Calculations on the V_Te (q = 0) defect (site 4 of 5) in SnGeSb2Te5 [Cm, No. 8] (36-atom cell, from the pure elements) with DFT (PBE) (remark: doubtful: it includes the strain energy of another functional's geometry) yield a defect formation energy of 1.23 eV.
With DFT (PBE), we obtain for a free-standing 2D crystal of Fe4S2TeSe (remark: doubtful) a workfunction of 4.83 eV.
Calculations on the Cl_C defect (next to 3 Hf and 3 Zr) in Hf2ZrC3 [P-3m1, No. 164] (1 in 12) with DFT (r2SCAN) yield a lattice parameter a of 3.326 Å, a cell parameter along the c axis of 8.163 Å, a mean dopant-site bond length (CN = 6) of 2.521 Å and a relative change in volume per atom of 3.054 %.
With PET-OMat-S+D3(BJ) (machine-learned potential), we obtain for a sheet of In2GaSe3 [Cm] (1 layer) a formation energy from the elements of -0.44 eV/atom.
With DFT (r2SCAN), we obtain for the (100) surface of SrPd2As2 [I4/mmm] (6.5 Å film) a workfunction of 3.88 eV.
With optB86b-vdW, we obtain for the (11-20) surface of TiTaSi2 [R-3m, No. 166] (3.6 Å film) an electronic density of states near the Fermi level (within about 0.2 eV) of 0.659 states/eV per atom.
With rSCAN, we obtain for the Rh_Sc (q = 0) defect in ScRh3B [Pm-3m, No. 221] (40-atom cell) (remark: doubtful) an electronic density of states near the Fermi level (within about 0.4 eV) of 0.770 states/eV per atom.
With MACE-MPA-0 (machine-learned potential), we obtain for hcp Cd a cell volume per atom of 23.0 A^3/atom. In experiments on it, the volume is 21.59 Å³/atom (diffraction).